Calculated properties

When Au1 Cl2 K1(11-20) in No. 194 (7.4 Å film) is calculated with MS1, the E$_{vac}$ − E$_{VBM}$ is 5.88 eV.

When Mo1 S2 Se2 Ti1 in No. 156 is calculated with r²SCAN+D3(BJ), the cell length a is 3.313 Å and the lattice parameter c is 12.50 Å.

When Ca2 Ga1 Si1(110) in No. 38 (8.9 Å film) is calculated with DFT (PBEsol), the average DOS within approximately ±0.2 eV of the Fermi level is 0.565 states/eV per atom.

When the (110) surface of RhAsS in P213 (12.2 Å film) is calculated with DFT (PBEsol), the surface energy is 1.74 J/m2.

We ran HISS+SOC on O7 Sr2 V2(110) in No. 12 (11.8 Å film) and found that its calculated minimum direct band gap is 5.883 eV. Experiment gives bulk O7 Sr2 V2 (P-1) a band gap of 2.97 eV (powder, UV-visible absorption edge).

We ran r²SCAN+rVV10 on hafnium replacing titanium (HfTi) (6-fold site) in Ni4 Si4 Ti3 in No. 12 (1 in 9) and found that its calculated energy separation between the highest filled and lowest empty states is 0.000 eV.

When gold replacing platinum (AuPt) in Pd1 Pt1 Sn4 in No. 123 (1 in 4) is calculated with DFT (r2SCAN), the cell length a is 4.606 Å, the lattice parameter c is 6.515 Å, the avg. dopant–NN distance (8 neighbors) is 2.873 Å and the relative change in volume per atom is 1.400 %.

When Ir1 Ni3 Rh3 W1 in No. 115 is calculated with hybrid DFT (HSE06), the calculated energy gap is 0.00 eV.